Q: What does DFT (PBEsol) give for W2V2Si3Ge [Pm]?
A: The electronic density of states near the Fermi level (within about 0.2 eV) is 0.599 states/eV per atom.

Task: estimate the optB88-vdW result for SbSe3Si [No. 148].
Answer: mean atomic volume 27.0 Å3/atom

Q: What does PET-OMat-S (machine-learned potential) give for CoNi2In2 [P3m1]?
A: The elastic stiffness coefficient c44 is 47.77 GPa, the VRH Poisson's ratio is 0.383, the vL (polycrystal) is 4.096 km s⁻¹, the S-wave velocity of the polycrystalline material is 1.782 km s⁻¹ and the Debye temperature from elastic constants is 237.8 K.

Task: estimate the DFT (LDA) result for Cd3Mg3Se5Te [No. 156] (remark: doubtful: it includes the strain energy of another functional's geometry).
Answer: ΔEf -0.81 eV atom⁻¹

Q: What does DFT (r2SCAN) give for Nb2Cr3Mo [R-3m] (+1% biaxial strain in the (0001) plane, other dimensions held)?
A: The electronic density of states near the Fermi level (within about 0.2 eV) is 1.083 states/eV per atom, the E(ε) − E(0) is 4.718 meV atom⁻¹ and the average in-plane stress (tensile positive) is 4.934 GPa.

Q: What does DFT (r2SCAN) give for Cd4HgS4Te [No. 119]?
A: The lowest zone-center optical phonon frequency (negative if imaginary) is 28.54 cm⁻¹, the lattice thermal conductivity (κxx + κyy + κzz)/3 at 300 K is 2.076 W m⁻¹ K⁻¹, the phonon thermal conductivity perpendicular to the c-axis at 300 K is 2.432 W m⁻¹ K⁻¹ and the directionally averaged lattice thermal conductivity at 300 K without isotope scattering is 2.102 W m⁻¹ K⁻¹.

Q: What does DFT (r2SCAN) give for zirconium germanate [No. 141]?
A: The length of lattice vector a is 6.712 Å, the length of lattice vector c is 6.275 Å, the crystal density is 5.353 g/cm^3, the average nearest-neighbor distance is 1.807 Å and the average distance between Zr and its 8 nearest neighbours is 2.217 Å.
In experiments on it, a = 6.694, c = 6.265 Å (powder, X-ray diffraction).

Q: What does rVV10 give for HfSe6Sn2 [No. 148] (remark: without LO-TO splitting)?
A: The maximum zone-center phonon frequency (no LO-TO splitting) is 210 cm⁻¹.

Task: estimate the RPA@r2SCAN result for CdO2Sr [No. 123].
Answer: ΔEf -2.10 eV atom⁻¹

Task: estimate the DFT (r2SCAN) result for AuCa2Pt [No. 123] (remark: doubtful: the k-mesh, or the interpolation on it, may be too coarse).
Answer: length of lattice vector a 3.544 Å and length of lattice vector c 7.075 Å

Q: What does HSEsol give for CsCl-type MnRh (ε_biax = +2.4% in the (110) plane)?
A: The electronic density of states near the Fermi level (within about 0.2 eV) is 0.592 states/eV per atom, the spin polarization ratio near the Fermi energy is 29.15 %, the largest on-site spin moment is 4.237 μB, the E(ε) − E(0) is 9.585 meV atom⁻¹ and the average in-plane stress (tensile positive) is 4.896 GPa.
As measured, unstrained MnRh (tetragonal CuAu (L1_0) type, P4/mmm) has an ordered moment of 2.3 μB (for Mn, 77 K, neutron diffraction).

Q: What does DFT (r2SCAN) give for HgGa2S2Se2 [C2] (at 1 GPa)?
A: The mean atomic volume is 23.9 Å3/atom.